Calculated properties

Formula, Symmetry, Case, Theory, Remark, Result, lab value
α-CsPbCl3, -, based on the r²SCAN-rVV10 crystal structure, r2SCANh, -, calculated least direct gap 2.82 eV, -
CeIr2, Fd-3m, -, optB86b-vdW, -, spin moment of Ce 0.00 μB, -
monteponite (CdO), -, -, AM05, -, calculated band gap 0.00 eV, "optical gap 2.1 eV (mostly optical values, may exceed electronic gap)"
rutile SnO2, P42/mnm, on the r2SCAN structure, r2SCAN with independent particles and r2SCAN's gap, -, electronic permittivity 4.07, electronic permittivity 3.9 (rutile)
1T-SnS2, -, -, DFT (LDA), -, highest phonon at Γ with LO-TO splitting 351 cm⁻¹, -
FePS3, C2/m, -, revPBE+D3, D3 may have made this false, spin moment of Fe 3.29 μB, "ordered moment 4.52 μB (monoclinic layered, single crystal, for Fe, 2 K, single-crystal neutron diffraction)"
YGa2, P6/mmm, -, B3LYP, -, lattice constant a 4.220 Å; lattice constant c 4.220 Å, "a = 4.217, c = 4.111 Å (diffraction)"
CrAs, Pnma, -, DFT (LDA), -, spin moment of Cr 0.35 μB; spin moment of As 0.01 μB, "ordered moment 1.7 μB (MnP type, for Cr, double-helical magnetic order)"